DFT results

With r²SCAN, we obtain for Ce2Ir7 [R-3m] an electron occupation of the 5d subshell per cerium atom of 2.4, an occupied Ce 5d band center relative to the Fermi level of -3.02 eV, an electron occupation of the 4f subshell per cerium atom of 1.1, an occupied Ce 4f band center relative to the Fermi level of -0.95 eV, an electron occupation of the 5d subshell per iridium atom of 7.8 and an occupied Ir 5d band center relative to the Fermi level of -3.15 eV.
Calculations on Zr2Co2Ag [P4/mbm] with r²SCAN yield an electron occupation of the 4d subshell per zirconium atom of 3.2, an occupied Zr 4d band center relative to the Fermi level of -2.21 eV, an electron occupation of the 3d subshell per cobalt atom of 7.8, an occupied Co 3d band center relative to the Fermi level of -2.22 eV, an electron occupation of the 4d subshell per silver atom of 9.7 and an occupied Ag 4d band center relative to the Fermi level of -5.24 eV.
Calculations on Ti2AsN [R3m, rhombohedral] with r²SCAN yield an elastic stiffness C11 of 333 GPa, an elastic stiffness C12 of 95.7 GPa, an elastic stiffness C13 of 125 GPa, an elastic stiffness C33 of 374 GPa, an elastic stiffness C44 of 148 GPa and an elastic stiffness C14 of -0.2 GPa.
With r2SCAN+rVV10, we obtain for RbTa2Se4 [C2/m] a Ta 5d PDOS at EF (states/eV/Ta atom) of 0.63 and a Se 4p PDOS at EF (states/eV/Se atom) of 0.11.
Calculations on C6H4Cl2CoN2 [Pnma, orthorhombic] with r2SCAN+rVV10 yield an average QTAIM atomic volume of Co of 10.2 Å³, an average QTAIM atomic volume of C of 10.2 Å³, an average QTAIM atomic volume of N of 17.8 Å³, an average QTAIM atomic volume of H of 5.8 Å³ and an average QTAIM atomic volume of Cl of 27.1 Å³.
With r2SCAN+U, we obtain for Sr2VO4 [P21/c] a G-modulus of 40.7 GPa, a Young's modulus E of 106 GPa, a Poisson's ratio of 0.30, a crystal density of 4.54 g/cm³, a bulk modulus of 86.4 GPa and an elastic anisotropy (universal index) of 0.39. When Sr2VO4 (I4/mmm) is measured, the bulk modulus is 135 GPa (powder, Vinet fit).
Calculations on Tl2NiTiO6 [C2/m] with r2SCAN+U yield a largest sphere-integrated spin magnetic moment of 1.69 Bohr magnetons.
With r2SCAN+rVV10, we obtain for PoCl3F [C2/m] an electron effective mass m* of 1.20 m_e.
Calculations on Mg3Ni3PtO8 [R-3m] with r2SCAN+U yield an elastic stiffness C11 of 291 GPa, an elastic stiffness C12 of 102 GPa, an elastic stiffness C13 of 96.8 GPa, an elastic stiffness C33 of 275 GPa, an elastic stiffness C44 of 93.5 GPa and an elastic stiffness C14 of -2.3 GPa.
Calculations on Mo2(PO4)(P2O7) [C2, monoclinic] with HSE yield a calculated minimum direct band gap of 1.38 eV.
With r2SCAN+rVV10, we obtain for C5H6N4O [P2_1/c, monoclinic] an E_f of -0.08 eV atom⁻¹.
With r2SCAN+rVV10, we obtain for Nb3SI3Br3Cl [P3m1, trigonal] a volume per atom of 27.5 Å³/atom.
With r²SCAN, we obtain for Sr2Au3Zn2 [Cmcm] an average QTAIM atomic volume of Sr of 18.8 Å³, an average QTAIM atomic volume of Au of 30.1 Å³ and an average QTAIM atomic volume of Zn of 17.1 Å³.
With r2SCAN+rVV10, we obtain for K2PuI4Cl2 [C2/m] a calculated minimum direct band gap of 0.69 eV and a calculated Eg (with SOC) of 0.80 eV.
Calculations on Ag3SnF7 [Cm, monoclinic] with r²SCAN yield an avg. Bader charge (Ag) of 0.80 e, an avg. Bader charge (Sn) of 2.82 e and an avg. Bader charge (F) of -0.75 e.
With r²SCAN, we obtain for FeB-type YNi a hyperbolic bandwidth of 0.00 eV and an average imaginary part of the interband relative permittivity (800–2500 nm) of 39.